First-principles data

DFT-r2SCAN run on O1 S3 Tl2 Y2 (space group No. 6) finished: electron effective mass m* = 0.65 m0
PBE+U run on O7 Tm2 V2 (space group No. 227) finished: volume per atom = 11.5 Å3/atom
MACE-MPA-0 (machine-learned potential) run on Al2 As5 Ga5 P2 (space group No. 160) finished: volume per atom = 22.8 Å3/atom
DFT-PBE run on Cr2F3Cl3, sheet, +2.4% uniaxial strain in its plane, at right angles to a shortest lattice vector, other dimensions held finished: magnetic moment = 0.75 μB/atom
MACE-MPA-0 (machine-learned potential) run on C5 Si7 (space group No. 156) finished: C44 = 78.45 GPa, Poisson's ratio (Voigt–Reuss–Hill average) = 0.226, longitudinal wave speed cL in a polycrystal = 9.311 km/s, aggregate shear-wave velocity VS = 5.539 km/s, ΘD (elastic) = 801.3 K
GW (G0W0@PBE) run on Na1 Nb1 O2 (space group No. 194) finished: computed band gap Eg = 2.21 eV
DFT-r2SCAN run on N2 S1 Zr2 (space group No. 194), sheared by +2.25% between the [1-100] and [11-20] axes finished: harmonic mean of the directional hole effective masses = 0.481 m0, E(ε) − E(0) = 1.514 meV atom⁻¹, shear component of the stress tensor = 1.481 GPa
WC run on argutite (GeO2) finished: computed min. direct gap = 1.540 eV; vs expt.: band gap 4.68 eV (rutile)
SevenNet-0+D3(BJ) (machine-learned potential) run on Ca2 Cd1 Cl8 Sn1 (space group No. 99), at 1.5 GPa finished: volume per atom = 25.5 Å3/atom
DFT-r2SCAN run on Al1 N1 (space group No. 216), (001) in-plane biaxial strain of -0.8% finished: static dielectric constant κ = 8.0; vs expt.: Al1 N1 (F-43m): static permittivity 8.07 (film, from the ellipsometric dielectric function)
r²SCAN+D3(BJ) run on Ga7PAs6 (space group R3) finished: volume per atom = 22.0 Å3/atom
SevenNet-l3i5 (machine-learned potential) run on Hf1 Nb1 Si6 V1 (space group No. 3) finished: heat of formation = -0.50 eV per atom
DFT-PBE run on PbHgS2 (space group P3m1), on the lattice of PbCdS2 finished: avg. NN distance rNN = 2.645 Å, mean Hg-site bond distance (CN = 4) = 2.591 Å
DFT-r2SCAN run on Mn1 S2 (space group No. 58) (remark: not the ground state) finished: maximum local spin moment = 1.164 μB; vs expt.: Mn1 S2 (Pa-3): ordered moment 5 μB (for Mn, 4.2 K)
DFT-r2SCAN run on B1 K1 Li2 N2 (space group No. 139) finished: volume per atom = 11.6 Å3/atom
AM05 run on rock-salt CrN (space group Fm-3m) (remark: not the ground state; doubtful) finished: longitudinal wave speed cL in a polycrystal = 7.815 km/s, aggregate shear-wave velocity VS = 4.067 km/s, ΘD (elastic) = 671.4 K
DFT-PBE run on antifluorite Na2O finished: volume per atom = 14.6 Å3/atom; vs expt.: volume 14.25 Å³/atom (diffraction)
PET-MAD-S 1.6 (machine-learned potential) run on C1 Ge1 Si1 Sn1 (space group No. 25), at 4 GPa finished: volume per atom = 17.4 Å3/atom
DFT-PBE run on Cr3 Se4 (space group No. 12), at the lattice parameters of Cr3Te4 finished: avg. NN distance rNN = 2.645 Å, d_avg (Se site to first-shell neighbours) = 2.744 Å
EAM (force field) run on γ-TiCu (space group No. 129), uniaxial strain ∥ [110]: +1.5% finished: volume per atom = 14.9 Å3/atom; vs expt.: unstrained TiCu (P4/nmm): volume 14.22 Å³/atom (diffraction)
DFT-PBE run on HfZr2TaN4 (space group P3m1), -1.5% biaxial strain in the (0001) plane, other dimensions held finished: mean density of states in a window of roughly ±0.4 eV centred on EF = 0.324 states/eV per atom, E(ε) − E(0) = 11.37 meV atom⁻¹, average in-plane stress (σxx + σyy)/2 (tensile > 0) = -10.55 GPa
PW91 run on Al1 N2 Ta1 (space group No. 164) finished: computed band gap Eg = 0.00 eV
DFT-PBEsol run on ordered PtPdGe0.5Si1.5 (space group No. 6), uniaxial strain ∥ [100]: -2.4% finished: mean density of states in a window of roughly ±0.2 eV centred on EF = 0.260 states/eV per atom, E(ε) − E(0) = 5.104 meV atom⁻¹, stress along the uniaxial loading direction (positive for tension) = -4.727 GPa
DFT (LDA) run on Bi1 Na1 S2 (space group No. 123) finished: volume per atom = 22.3 Å3/atom
vdW-DF run on C4 Nb3 Ti3 (space group No. 164), at 5 GPa finished: mean density of states in a window of roughly ±0.2 eV centred on EF = 0.455 states/eV per atom
DFT-PBE run on Bi3 Sb1 Se6, 2D sheet finished: IP = 5.53 eV
DFT-PBE run on ordered LiFeP0.5As0.5 (space group No. 99), antiferromagnetic order between adjacent (100) planes finished: mean density of states in a window of roughly ±0.4 eV centred on EF = 0.555 states/eV per atom, maximum local spin moment = 0.000 μB, energy relative to the ferromagnetically initialized state = 0.50 meV per Fe atom
rev-vdW-DF2 run on Mg1 O2 Sn1 (space group No. 99) finished: heat of formation = -1.95 eV per atom
DFT-PBE run on ordered In0.5Ga0.5AlS3 (space group No. 8) finished: computed band gap Eg = 2.32 eV
DFT-r2SCAN run on C1 Nb2 Si1 (space group No. 59), at 16 GPa finished: volume per atom = 13.2 Å3/atom
DFT-PBEsol run on ordered Hf0.5Ti0.5O2 (space group No. 4), uniaxial strain ∥ [100]: -1% finished: electron effective mass m* = 1.91 m0
DFT (LDA) run on C1 Si3 (space group No. 156), (0001) in-plane biaxial strain of +1.6% finished: mean density of states in a window of roughly ±0.4 eV centred on EF = 0.155 states/eV per atom